Task: estimate the r2SCAN result for Pd4Mn4Co2PtFe [P1] (4 + 4 superlattice) (remark: doubtful).
Answer: volume 14.2 Å³/atom

Task: estimate the r²SCAN+SOC result for MgHf2C [R-3m].
Answer: volume 18.0 Å³/atom

Task: estimate the PBEsol result for RhNiW [C2/m] (2 + 2 superlattice).
Answer: volume 13.2 Å³/atom

Q: What does r²SCAN+rVV10 give for Sn2Pb2TeSSe2 [Cm] (1 + 1 superlattice)?
A: The volume is 28.7 Å³/atom.

Q: What does r2SCAN give for CdCN2 [R-3m]?
A: The volume is 13.2 Å³/atom.
In the lab, it shows a volume of 13.10 Å³/atom (diffraction).

Q: What does PBEsol give for Ga2Pt2Rh [Cmmm]?
A: The volume is 14.6 Å³/atom.

Q: What does PBEsol give for Cu2O3 [Fdd2]?
A: The volume is 9.7 Å³/atom.

Task: estimate the HSE06 result for BiCsS2 [R3m].
Answer: volume 30.6 Å³/atom

Task: estimate the r2SCAN result for In2Cd2AuRh [P4/mmm] (2 + 2 superlattice).
Answer: volume 22.1 Å³/atom

Task: estimate the PBEsol result for AuPd3Fe2 [Cmmm].
Answer: volume 14.1 Å³/atom

Task: estimate the PET-OMat-S (machine-learned potential) result for Ni3Sb [P63/mmc].
Answer: volume 12.9 Å³/atom
As measured, Ni3Sb (Pmmn) has a volume of 13.02 Å³/atom (diffraction).

Task: estimate the r2SCAN result for WMoTa2N2 [P4mm] (1 + 1 superlattice).
Answer: volume 12.4 Å³/atom

Q: What does r²SCAN+D3(BJ) give for delafossite AlAgO2 [R-3m]?
A: The volume is 10.9 Å³/atom.
When AlAgO2 (P63/mmc) is measured, the volume is 11.09 Å³/atom (diffraction).

Q: What does r2SCAN give for Ti2CdZnO6 [R3] (2 + 2 superlattice)?
A: The volume is 10.9 Å³/atom.

Task: estimate the rSCAN result for TaMnNi2 [I4/mmm].
Answer: volume 12.6 Å³/atom

Task: estimate the LDA result for Cu3YAs2 [P-3m1].
Answer: volume 15.3 Å³/atom

Task: estimate the r2SCAN result for PtNiYB2C [Cmmm] (2 + 2 superlattice).
Answer: volume 11.8 Å³/atom

Q: What does HSEsol give for RuOsN4 [Pmn21] (2 + 2 superlattice)?
A: The volume is 8.7 Å³/atom.

Task: estimate the PET-OMat-S (machine-learned potential) result for V2Cu2AlIn [P4mm] (1 + 1 superlattice).
Answer: volume 14.6 Å³/atom

Q: What does PET-MAD-S 1.6 (machine-learned potential) give for SnSc4GeS2 [P2/c] (2 + 2 superlattice)?
A: The volume is 20.2 Å³/atom.

Task: estimate the r2SCAN result for PbSeS [P4/nbm] (2 + 2 superlattice).
Answer: volume 25.6 Å³/atom

Task: estimate the r2SCAN result for GaAlTi4O2 [P-6m2] (1 + 1 superlattice).
Answer: volume 12.7 Å³/atom

Q: What does vdW-DF-cx give for L12 Ir3Nb?
A: The volume is 14.7 Å³/atom.
Measurements on it find a volume of 14.75 Å³/atom (diffraction).

Q: What does SG4 give for Ge3SSeTe [Imm2] (remark: doubtful: it relaxed to a cell whose proportions differ from the given one's by over 8%)?
A: The volume is 22.0 Å³/atom.

Q: What does LDA give for NbVFe [P4/mmm] (1 + 1 superlattice)?
A: The volume is 13.2 Å³/atom.

Q: What does r2SCAN give for InPdV2Nb2 [Cmmm] (1 + 1 superlattice)?
A: The volume is 16.4 Å³/atom.

Task: estimate the PET-MAD-S 1.6 (machine-learned potential) result for Cr2Mo [Fd-3m].
Answer: volume 12.7 Å³/atom

Task: estimate the LDA result for GaInAsSb [P2221].
Answer: volume 27.5 Å³/atom

Task: estimate the PBEsol result for InTi3Zr3Hf [P-6m2] (1 + 1 superlattice).
Answer: volume 20.0 Å³/atom

Task: estimate the LAK result for YbPtSb [F-43m].
Answer: volume 24.5 Å³/atom

Task: estimate the r²SCAN+D3(BJ) result for SiSSe [C2/m].
Answer: volume 26.2 Å³/atom

Q: What does PBEsol give for chalcopyrite CdSiAs2 [I-42d]?
A: The volume is 23.8 Å³/atom.